Au3 Cu1 [Pm-3m]
functional: r2SCAN
remark: without LO-TO splitting
highest zone-center phonon: 156 cm-1

N6 Ta4 Ti1 V1 [P-6]
functional: MACE-MPA-0 (machine-learned potential)
remark: without LO-TO splitting
highest zone-center phonon: 557 cm-1

Cr1 Nb3 [P4/mmm]
functional: r2SCAN
remark: without LO-TO splitting
highest zone-center phonon: 274 cm-1

ordered Sn0.25Si0.75 [Pmmn], (010) plane strained biaxially by -2.25%
functional: LDA
remark: without LO-TO splitting
highest zone-center phonon: 502 cm-1

CsK2AgO2 [I4/mmm]
functional: PBEsol
remark: without LO-TO splitting
highest zone-center phonon: 514 cm-1

CaSr3S4 [P4/mmm]
functional: r2SCAN
remark: without LO-TO splitting
highest zone-center phonon: 283 cm-1

Pt1 S3 Se3 Sn2 [P3m1], uniaxial strain ε = -2.4% along [0001]
functional: r²SCAN+D3(BJ)
remark: without LO-TO splitting
highest zone-center phonon: 336 cm-1

O6 Ru2 Sr1 [P-31m], +1.6% equibiaxial strain in (10-10), other strain components zero
functional: r2SCAN
remark: without LO-TO splitting
highest zone-center phonon: 660 cm-1
observed: unstrained O6 Ru2 Sr1 (layered hexagonal, Ru honeycomb, P-31m): highest zone-centre phonon 632.5 cm⁻¹ (powder, 300 K, polarized Raman)

ordered Ba0.75Sr0.25O [Cmmm]
functional: r²SCAN+D3(BJ)
remark: without LO-TO splitting
highest zone-center phonon: 422 cm-1

Ni1 Sn4 [I4/mmm], (001) plane strained biaxially by +2.4%
functional: HSE06
remark: without LO-TO splitting
highest zone-center phonon: 161 cm-1

GdCuMnGe2 [I-4m2], -2.4% biaxial strain in the (100) plane
functional: PBEsol
remark: without LO-TO splitting
highest zone-center phonon: 285 cm-1

As1 Pd1 Ru1 [F-43m]
functional: PET-OMat-S (machine-learned potential)
remark: without LO-TO splitting
highest zone-center phonon: 239 cm-1

Ca2 Sn1 Te3 [Immm], uniaxial strain ε = -1% along [010]
functional: PBEsol
remark: without LO-TO splitting
highest zone-center phonon: 181 cm-1

ordered Mg0.75Cd0.25O [P-6m2]
functional: SevenNet-0 (machine-learned potential)
remark: without LO-TO splitting
highest zone-center phonon: 541 cm-1

LiAlO2 [I-42d]
functional: r2SCAN
remark: without LO-TO splitting
highest zone-center phonon: 773 cm-1

roquesite (copper indium sulfide), (001) plane strained biaxially by +1%
functional: HSE06
remark: without LO-TO splitting
highest zone-center phonon: 324 cm-1
observed: unstrained CuInS2 (I-42d): highest zone-centre phonon 328 cm⁻¹ (infrared spectroscopy)